Ga2In4As3Sb3 (C2), +2.4% [001] uniaxial strain
functional: GGA-PBEsol
volume: 29.5 Å³/atom

hexagonal CdS
functional: GGA-PBEsol
remark: without LO-TO splitting
top optical phonon: 296 cm-1
experiment: CdS (F-43m): highest zone-centre phonon = 246 cm⁻¹ (film, 4.1 nm, 100 K, in situ resonant Raman)

GaLiCs2H4F2 (C2/m), -1% [001] uniaxial strain
functional: GGA-PBEsol
lowest optical phonon at the zone centre (negative if imaginary): 51.50 cm⁻¹
mean electronic relative permittivity: 3.215
long-wavelength refractive index (mean over directions): 1.793

rock salt VN (Fm-3m)
functional: GGA-PBE
remark: without LO-TO splitting
top optical phonon: 363 cm-1